- Sc3InAl2N6 (Pmmm, no. 47), Sc(In)[0] center, 48-atom host supercell: r2SCAN calculated maximum gap around the Fermi energy 1.142 eV, calculated occupied-unoccupied gap 1.142 eV
- Fe5Co4Ni (P4/m, no. 83), (101) facet, 10.3 Å thick film: PBEsol surface energy γ 2.8 J m⁻²
- Mg6Pt5Au (P2/m, no. 10), Au(Mg)[0] center (next to 2 Au, 4 Mg and 6 Pt), 24-atom host supercell: r2SCAN mean radial displacement of the defect's first coordination shell (positive outward) 0.018 Å, largest displacement of a host atom 0.089 Å
- SrCaSb (I4/mmm): r2SCAN+D3(BJ)+SOC (remark: doubtful) average electron effective mass 0.68 mₑ
- SnClI (Pnma, no. 62), Se(Cl) center, substitution level 1/8: r2SCAN+rVV10 lattice parameter along the a axis 8.592 Å, cell length b 4.349 Å, c 10.21 Å, average nearest-neighbor distance at the 3-coordinate dopant site 2.798 Å, lattice volume change on a per-atom basis 0.524 %
- SnSe (P21/m, no. 11), sheet, 4 layers thick: EV93 (remark: doubtful: the cells may differ in a second way, such as a distortion that only some of them made, so their differences needn't come from the stated change) electron affinity (EA) 3.0 eV; vs measured: SnSe (orthorhombic (GeS-type, Pnma)): electron affinity = 4.03 eV ((100) face, photoemission plus optical absorption)
- CsSnSb (C2/m, no. 12): r2SCAN formation energy per atom -0.4 eV atom⁻¹
- BaSrPdGa (R3m, no. 160): MACE-MPA-0 (machine-learned potential) volume 37 Å³ per atom
- Mg4Mn3CdS4Te4 (Cm, no. 8): r2SCAN net magnetic moment μ 0.9 μ_B/atom
- In3N2P (Cc, no. 9), N(P)[0] center, 36-atom host supercell: HSE06 calculated occupied-unoccupied gap 0.096 eV
- LiZn2AlO4 (I-42m), Si substituting for Al, 1 in 5: MACE-MPA-0 (machine-learned potential) substitutional energy 0.6 eV
- TaIr7 (Fm-3m, no. 225), V(Ir)[0] center (next to 10 Ir and 2 Ta), supercell size: 32 atoms, chemical potential limit: Ta-rich: r2SCAN+SOC (remark: doubtful: it includes the strain energy of another functional's geometry) defect formation enthalpy ΔHf 1.9 eV